compound & space group & case & expt. & method & remark & computed band gap [eV] \\
\hline
In$_2$NP & Pmc2$_1$, orthorhombic & - & - & r2SCAN & - & 0.00 \\
In2Al5AsSbP5 & Cm & - & - & LDA & - & 0.84 \\
(110)-oriented half-Heusler NbRuSb surface & - & 4.4 Å film & - & r2SCAN & doubtful: the gap is so narrow that the bands may be crossed or inverted & 0.05 \\
(010)-oriented Ag$_2$GeS$_3$ surface & Cmc2$_1$, orthorhombic & 10.6 Å film & Ag2GeS3 (Cmc21): optical gap 2.04 eV (extrapolated as for an indirect gap, at an unstated temperature, by diffuse reflectance, on a polycrystalline sample) & HSE06@PBE & - & 2.00 \\
Ga$_3$TeS$_2$ & - & atomically thin sheet & - & LDA & - & 1.64 \\
ordered In$_{0.375}$Ga$_{0.625}$Se & Cm, monoclinic & atomically thin sheet, 1 layer & - & PBE+D3 & - & 1.87 \\
TaWS$_2$Te$_2$ & Cm, monoclinic & atomically thin sheet, 2 layers & - & r2SCAN+D3(BJ) & - & 0.00 \\
ordered Zn$_{0.5}$Cd$_{0.5}$O & - & (110)-cut slab, about 9 Å thick ({100} on the underlying cubic axes) & - & PBE & - & 0.00 \\
(010)-oriented ordered Ba$_{0.5}$Sr$_{0.5}$ZnOS surface & Amm2, orthorhombic & 7.7 Å film & - & PBEsol & - & 2.00 \\
LaZnSbO & - & (100)-cut slab, about 8 Å thick (on the ordered crystal's own axes), with As for the outermost Sb & - & HSE06 & - & 1.46 \\
PbSnS$_2$ & P2$_1$/m, monoclinic & - & PbSnS2 (Pnma): optical gap 1.05 eV & PBE & doubtful: the cells may differ in a second way, such as a distortion that only some of them made, so their differences needn't come from the stated change & 0.62 \\
(001)-oriented scheelite-type lead tungstate surface & - & 11.9 Å film & bulk PbWO4 (scheelite, I41/a): band gap 3.9 eV & PBE0@PBE & - & 4.96 \\
(110)-oriented rock-salt rubidium hydride surface & - & 12.6 Å film & bulk RbH (Fm-3m): band gap 4.91 eV (powder, optical transmission) & HSE06@PBE & - & 3.13 \\
(100)-oriented Ga$_2$AlP$_3$ surface & I$\bar{4}$m2, tetragonal & 5.8 Å film & - & PBE+D3(BJ) & - & 0.42 \\
Sr2NF & - & (11-20) film, about 8 Å thick ({110} on the underlying cubic axes), with H for the outermost F & - & HSE06 & - & 1.44 \\
InAlO$_3$ & R3, rhombohedral & - & - & PBEsol & - & 2.37 \\
3R-tungsten disulfide & R3m, rhombohedral & - & optical gap 2.07 eV (3R) & PBE0@PBE & - & 2.01 \\
SnGe & Fmmm & (100) surface, 11.0 Å film & - & LDA & - & 0.00 \\
Li2ZnGe & F-43m & (110) surface, 6.5 Å film & - & PBE+D3(BJ) & - & 0.00 \\
Li$_6$VPO$_8$ & Pm, monoclinic & - & - & r2SCAN+rVV10 & - & 4.32 \\
alpha-quartz GeO2 & P3221 & (0001) surface, 5.7 Å film & bulk GeO2 (hexagonal, quartz type, P3121): band gap 6.6 eV & PBE+D3 & - & 1.80 \\
(100)-oriented GdPd$_2$P$_2$ surface & I4/mmm, tetragonal & 8.2 Å film & - & r2SCAN & - & 0.00 \\
PdNiGeSi & Pmn21 & (100) surface, 10.0 Å film & - & PBE & - & 0.00 \\
CdPSe3 & R-3 & sheet, 2 layers & bulk CdPSe3 (R-3): band gap 2.29 eV & PBEsol+D3 & - & 1.17 \\